Computed values

Formula	Symmetry	System	observed	Method	Remark	Result
BiScO3 (bismuth scandium oxide)	No. 161	biaxially strained by -1.5% in the (0001) plane	-	LDA+SOC	doubtful	hole mass (harmonic mean over directions) 1.672 m_e
W2N (ditungsten nitride)	No. 162	+2% biaxial strain parallel to (0001), zero out-of-plane strain	-	PBEsol	doubtful	density of states within about 0.2 eV of the Fermi level 0.498 states/eV per atom
gamma-Si3N4	Fd-3m	-	-	AM05	-	energy relative to the P63/m structure 18.62 meV/atom
CoSbS (cobalt sulfoantimonide)	No. 198	uniaxial [001] strain of -0.5%	unstrained CoSbS (Pmn21): volume 17.15 Å³/atom (diffraction)	PET-OMAD-S (machine-learned potential)	-	volume 15.9 Å³/atom